DFT results

We ran HSE03 on a sheet of O1-nickel dioxide (P3̄m1) (1L nanosheet) and found that its computed minimum direct energy gap is 3.013 eV.
We ran MACE-MPA-0 (machine-learned potential) on zinc-blende cadmium sulfide (F4̄3m) and found that its volume per atom is 26.3 Å³ per atom. In experiments on it, the volume is 24.81 Å³/atom (diffraction).
When a (11-20) film of InGaAlAs3 (about 8 Å thick (on the ordered crystal's own axes), with Sb for the outermost As) is calculated with DFT-PBE, the conduction band minimum below the vacuum level is 3.79 eV.
We ran DFT-PBE on Si-site As (As(Si)) (5-fold site) in CaIrSi₃ (I4mm) (site fraction 1/15) and found that its lattice constant a is 4.225 Å, its c is 9.946 Å, its average bond length at the dopant site (5 nearest neighbors) is 2.640 Å and its change in cell volume per atom is 0.869 %.
When the (10-10) surface of wurtzite AlN (P63mc) (8.1 Å film) is calculated with HSE06@PBE, the VBM depth below vacuum is 6.51 eV. Measurements on AlN (P63mc) find an ionisation energy of 9.5 eV (air-exposed epitaxial film, unchanged after sputter and anneal, synchrotron ARUPS).
We ran DFT (LDA) on the (010) surface of ordered Al₀.₂₅Ga₀.₇₅N (Cm) (film thickness 7.9 Å) (remark: doubtful: it includes the strain energy of another functional's geometry) and found that its γ_surf is 2.27 J m⁻².
When Br₈CdLi₆ (Fm3̄m) is calculated with SevenNet-l3i5+D3(BJ) (machine-learned potential), the volume per atom is 21.6 Å³ per atom.
When Te-site Sb (Sb(Te)) in S₂Te₂TiW (P6̄m2) (site fraction 1/8) is calculated with PBE+D3(BJ), the lattice constant a is 3.243 Å, the c is 13.51 Å, the average bond length at the dopant site (3 nearest neighbors) is 2.868 Å and the change in cell volume per atom is -0.160 %.
When the (010) surface of As₅In₆Sb (Cm) (film thickness 13.1 Å) is calculated with DFT-PBEsol, the computed band-gap energy is 0.49 eV.
When ordered Sn₀.₅Ge₀.₂₅Si₀.₂₅ (P3m1) is calculated with DFT-PBE, the volume per atom is 28.8 Å³ per atom.
We ran PW91 on the (0001) surface of AgLi₂P (P6₃/mmc) (film thickness 15.3 Å) and found that its work function φ is 2.10 eV.
When the (112̄0) surface of KS₂Y (R3̄m) (film thickness 10.1 Å) is calculated with DFT-r2SCAN, the conduction band minimum below the vacuum level is 2.24 eV.